DFT results

rock-salt strontium telluride was studied in PBE0, where its isotropic shear modulus equals 21.8 GPa, its isotropic Young's modulus equals 54.0 GPa, its isotropic Poisson's ratio equals 0.238, its elastic constant C11 equals 80.1 GPa, its elastic constant C12 equals 11.5 GPa and its elastic constant C13 equals 11.5 GPa.
Within r2SCAN+D3, RbSb (#19) is found to have a formation energy of -0.6 eV per atom. In experiments on it, the formation enthalpy is -100 kJ/mol, or -0.5182 eV/atom (298.15 K, National Bureau of Standards selected value).
YCd4O(BO3)3 (Cm) (on the r2SCAN structure) was studied in G₀W₀@r2SCAN, plus r2SCAN's shift by spin-orbit coupling, where its computed least direct gap equals 4.50 eV.
Nb2CuTl3Se12 (#14) was studied in r2SCAN+D4, where its volume equals 27 Å³ per atom. Experimentally, it has a volume of 26.09 Å³/atom (175 K, diffraction).
dolerophanite (copper oxysulfate) was studied in B3LYP, where its volume equals 13 Å³ per atom. When Cu2O(SO4) (C2/m) is measured, the volume is 11.94 Å³/atom (diffraction).
Within HSEsol, szomolnokite (FeSO4·H2O) (C2/c) is found to have a volume of 10 Å³ per atom. When it is measured, the volume is 10.12 Å³/atom (diffraction).
Within rVV10, galena (lead(II) sulfide) is found to have a bulk modulus of 56 GPa. Measurements on PbS (Fm-3m) find a bulk modulus of 62 GPa (cubic, 293 K, polycrystal average from single-crystal data).
rock-salt lead(II) telluride was studied in HSEsol, where its highest phonon at Γ with LO-TO splitting equals 119 cm⁻¹ and its LO phonon at Γ equals 119 cm⁻¹. In experiments on it, the zone-centre LO phonon is 110 cm⁻¹.
buetschliite (K2CaC2O6) was studied in HSEsol, where its computed least direct gap equals 6.22 eV.
CsSmCdSe3 (Cmcm) was studied in vdW-DF-cx, where its lattice constant a equals 4.284 Å, its lattice constant b equals 15.760 Å and its lattice constant c equals 11.138 Å. When CsSmCdSe3 (Cmcm) is measured, a = 4.3, b = 15.779, c = 11.201 Å (153 K, diffraction, on the paper's own axes).
Within r2SCAN+D4, ZnHoCsTe3 (#63) is found to have a formation energy of -1.3 eV per atom.
Within r2SCAN+D4, Heusler SnMnNi2 is found to have a magnetic moment of 1.1 μB per atom. Experimentally, it has a saturation moment per atom of 1.02 μB.